Compound  Space group  Case  Theory  Remark  Result  experiment
3R-TaS2  R3m, No. 160  +1% biaxial strain in the (0001) plane  HSE06+D3(BJ)  -  mean density of states in a window of roughly ±0.2 eV centred on E_F 0.603 states/eV per atom; Fermi-surface average of v_F 3.398 10⁵ m/s; E_strained − E_unstrained 3.388 meV/atom; mean in-plane normal stress in the tension-positive convention 2.944 GPa  -
Nb3Pt4  I4/mmm  -  r2SCAN  -  volumetric mass density 15.15 g cm⁻³; ⟨d_NN⟩ 2.727 angstrom; unit-cell parameter a 3.381 angstrom; lattice parameter c 20.31 angstrom; average first-shell bond length around the Nb site 2.952 angstrom  -
CaTiPt2Al  I-4m2, No. 119  -  PET-MAD-S 1.6 (machine-learned potential)  -  cell volume per atom 19 Å^3/atom  -
In2Te  Cmcm, No. 63  -2% biaxial strain in the (100) plane  HISS+SOC  -  computed band gap 0.0 eV  -
Nb2Pt3  I4/mmm, No. 139  on the lattice of Hf2Pt3  r2SCAN  without LO-TO splitting  top zone-centre optical mode 195 cm-1  -
Ag3TaSSe3  R3m, No. 160  -  HSE06  -  computed smallest valence-to-conduction band gap at the same k-point 3.032 eV  -
ZrPt3S8  P-3m1, No. 164  -  r2SCAN+D3(BJ)  -  cell volume per atom 20 Å^3/atom  -
MgP2O6  P-31m  on the lattice of MgAs2O6  PBEsol  -  computed band gap 3.7 eV  -
LiTaIrIn  F-43m  -  PBEsol  -  second-order elastic constant C44 113.0 GPa; Poisson's ratio (Voigt–Reuss–Hill average) 0.301; longitudinal sound velocity v_l (polycrystalline) 4.676 km s⁻¹; transverse sound velocity v_t of the polycrystalline aggregate 2.495 km s⁻¹; elastic-constant Debye temperature T_D 332.7 K  -
NaClF  I4/mmm, No. 139  -  HSE06  doubtful: two programs disagree under PBEsol  lattice parameter c 18.80 angstrom  -
B2Al3As5  I-4m2, No. 119  -  r2SCAN  -  cell volume per atom 19 Å^3/atom  -
TiNbGe  Pmm2, No. 25  -  rSCAN  doubtful: it includes the strain energy of another functional's geometry  ΔH_f -0.6 eV per atom  -
Pd5SnP  P4/mmm  -  r2SCAN+rVV10+SOC  -  computed band gap 0.0 eV  -
Ca2ZrSnN4  P2/m, No. 10  -  r2SCAN  -  lowest zone-centre optic mode frequency (negative when imaginary) 87.82 cm-1  -
PbHgSe2  P3m1  -  SOGGA11  -  ΔH_f -0.3 eV per atom  -
LiZrCu4  F-43m  -  r2SCAN  -  computed band gap 0.0 eV  -
CO2  Pna21  -  PBEsol  -  shear modulus (VRH average) 131.6 GPa; Young's modulus E in the Hill approximation 299.4 GPa; Poisson's ratio (Voigt–Reuss–Hill average) 0.138; longitudinal sound velocity v_l (polycrystalline) 9.878 km s⁻¹; transverse sound velocity v_t of the polycrystalline aggregate 6.404 km s⁻¹  CO2 (Pa-3): Poisson's ratio = 0.26 (80 K), longitudinal speed of sound = 2.9 km/s (80 K, sound velocity measurement by Yamashita and Kato), transverse speed of sound = 1.65 km/s (80 K, sound velocity measurement by Yamashita and Kato); CO2 (solid, Pa-3): Young's modulus = 13.12 GPa (80 K)
La6In2NO  Fm-3m, No. 225  -  r2SCAN  -  computed band gap 0.0 eV  -
NbNi3  Pmmn  -  PET-OMAD-S (machine-learned potential)  -  cell volume per atom 12 Å^3/atom  volume = 12.44 Å³/atom (diffraction)
BaAuGe  P-6m2, No. 187  -  LDA  -  cell volume per atom 26 Å^3/atom  -
Cu2InAlS3Se  P1  -  PBEsol  -  harmonic mean of the directional hole effective masses 0.389 m_e; shear modulus (VRH average) 29.24 GPa; Young's modulus E in the Hill approximation 78.07 GPa; Poisson's ratio (Voigt–Reuss–Hill average) 0.335; longitudinal sound velocity v_l (polycrystalline) 5.072 km s⁻¹  -
Hf2GaAs3  P-4m2, No. 115  -  HSE06  -  computed band gap 0.0 eV  -
Ba4Li3AgP4  Imm2, No. 44  -  PET-OMat-S+D3(BJ) (machine-learned potential)  -  ΔH_f -0.9 eV per atom  -
Sc2NbSi2  P4/mbm, No. 127  -  HSE06  -  mean density of states in a window of roughly ±0.2 eV centred on E_F 0.523 states/eV per atom  -
L12 Cu3Al  -  -  HSE06  -  computed band gap 0.0 eV  -
YGa2Si2  P-3m1, No. 164  -  HSE06  without LO-TO splitting  top zone-centre optical mode 328 cm-1  -
In4GeS3  I4/mmm, No. 139  -  PET-MAD-S 1.6 (machine-learned potential)  without LO-TO splitting  top zone-centre optical mode 203 cm-1  -
RbMgInBr6  P312, No. 149  -  optPBE-vdW  -  computed band gap 2.5 eV  -
Ag2HgGeS2Te2  Fmm2, No. 42  -  LDA  -  cell volume per atom 26 Å^3/atom  -
MgY3N  Pm-3m  -1.5% biaxial strain in the (001) plane  PET-OMAD-S (machine-learned potential)  -  lowest zone-centre optic mode frequency (negative when imaginary) 121.6 cm-1  -
Hf6CNO  P312, No. 149  -4.5% uniaxial strain along [1-100], other dimensions held  PET-OMAD-S (machine-learned potential)  -  E_strained − E_unstrained 31.35 meV/atom; σ (uniaxial, tension positive) -15.46 GPa  -
MgZnO2  I41/amd  -  rigid-ion Morse (force field)  -  cell volume per atom 9 Å^3/atom  -